With DFT (LDA), we obtain for BiSe3 [P4/mmm, no. 123] (lattice parameters set to AuSe3 values) an electronic density of states near the Fermi level (within about 0.2 eV) of 0.475 states/eV per atom. With MS2, we obtain for B2 CuZn an electronic density of states near the Fermi level (within about 0.4 eV) of 0.249 states/eV per atom. With DFT-PBEsol, we obtain for MoNbAg2Al4 [Pmm2, no. 25] (biaxial ε_∥ = -1.6%, (100) plane) a V/N of 15.7 Å³/atom. Calculations on SnO2 [P6222, no. 180] with DFT-PBEsol yield a V/N of 22.6 Å³/atom. When SnO2 (P42/mnm) is measured, the volume is 11.92 Å³/atom (diffraction). With DFT-PBEsol, we obtain for Pb2HfTiO6 [I4/m] (-1.6% biaxial strain in the (001) plane) an E(ε) − E(0) of 6.689 meV/atom and an average in-plane normal stress (+ tensile, − compressive) of -5.019 GPa. With DFT-PBEsol, we obtain for MgCd3S2Se2 [Cm, no. 8] (biaxial ε_∥ = -3%, (001) plane) a V/N of 25.3 Å³/atom. Calculations on YGaO3 [P63cm, no. 185] (lattice parameters set to ScGaO3 values) with DFT-r2SCAN yield a modulus of rigidity (Hill average) of 86.85 GPa, a VRH-averaged elastic modulus E of 235.8 GPa, a second-order elastic constant C11 of 339.3 GPa, a second-order elastic constant C12 of 221.3 GPa, a second-order elastic constant C13 of 225.7 GPa and a second-order elastic constant C33 of 492.8 GPa. Calculations on Ag2PdSn [Pm, no. 6] ([100] axis strained uniaxially by +0.8%) with DFT-PBEsol yield an electronic density of states near the Fermi level (within about 0.2 eV) of 0.356 states/eV per atom, an E(ε) − E(0) of 0.257 meV/atom and a uniaxial stress σ (positive in tension) of 0.667 GPa. Calculations on KLiTa2O6 [R32, no. 155] with DFT-PBEsol yield a V/N of 12.0 Å³/atom. Calculations on SrCaTi2O6 [P4/mmm, no. 123] (8 GPa) with DFT-PBEsol yield a V/N of 11.1 Å³/atom. Calculations on Al2In2BiAs2Sb [Pmm2, no. 25] ([010] axis strained uniaxially by -2%) with PET-OMat-S (machine-learned potential) yield a V/N of 30.2 Å³/atom. Calculations on SnSi2CO8 [C2, no. 5] with DFT-r2SCAN yield a density of 3.634 g/cm^3, an average nearest-neighbor distance ⟨d_NN⟩ of 1.553 Å, a unit-cell parameter a of 6.422 Å, a b-axis lattice constant of 6.397 Å, a lattice parameter c of 7.004 Å and a conventional unit cell angle β of 90.45 degrees. With DFT-PBEsol, we obtain for VW2MoSi8 [Cmmm, no. 65] (remark: doubtful: the average over energy may be far from the value at the Fermi level itself, and can even change the other way) an electronic density of states near the Fermi level (within about 0.4 eV) of 0.252 states/eV per atom. Calculations on ordered InP0.4As0.6 [Imm2, no. 44] (biaxial ε_∥ = -1%, (010) plane) with DFT-PBE (remark: without LO-TO splitting) yield an ω_max(Γ) of 306 cm⁻¹. With MACE-MPA-0 (machine-learned potential), we obtain for BeCd2ZnSe4 [Pm, no. 6] a modulus of rigidity (Hill average) of 19.81 GPa and a VRH-averaged elastic modulus E of 52.68 GPa. With MACE-MPA-0 (machine-learned potential), we obtain for TiAlN2 [Pmmn, no. 59] a ΔE_f of -1.43 eV per atom. With DFT-PBE, we obtain for Pb2GaSbO6 [P4/mmm, no. 123] (biaxial ε_∥ = -2%, (100) plane) an E(ε) − E(0) of 9.964 meV/atom and an average in-plane normal stress (+ tensile, − compressive) of -6.112 GPa. With DFT-PBEsol, we obtain for Nb3Mo3Al2 [R32] (+1% biaxial strain in the (0001) plane) a V/N of 16.1 Å³/atom. With DFT (LDA), we obtain for ordered Mg0.5Zn0.5O [P3m1, no. 156] (+1.5% biaxial strain parallel to (0001), zero out-of-plane strain) (remark: without LO-TO splitting) an ω_max(Γ) of 529 cm⁻¹. With DFT-PBEsol, we obtain for Sc2In2GaN5 [Cm, no. 8] a V/N of 11.4 Å³/atom. With MACE-MPA-0 (machine-learned potential), we obtain for MgCo6Sn6 [P6/mmm, no. 191] a modulus of rigidity (Hill average) of 46.37 GPa, a VRH-averaged elastic modulus E of 123.1 GPa, a second-order elastic constant C11 of 187.8 GPa, a second-order elastic constant C12 of 82.92 GPa, a second-order elastic constant C13 of 67.83 GPa and a second-order elastic constant C33 of 266.1 GPa. Calculations on Hf2CS MAX phase with LAK (remark: doubtful: it includes the strain energy of another functional's geometry) yield a ΔE_f of -1.43 eV per atom. Calculations on CsVBr3 [P63/mmc, no. 194] (biaxial ε_∥ = +3%, (10-10) plane) with SevenNet-l3i5 (machine-learned potential) (remark: not the ground state) yield an E(ε) − E(0) of 4.347 meV/atom and an average in-plane normal stress (+ tensile, − compressive) of 0.655 GPa. With optB88-vdW, we obtain for KLaTiNbO6 [F-43m] (at 2.5 GPa) a V/N of 12.5 Å³/atom.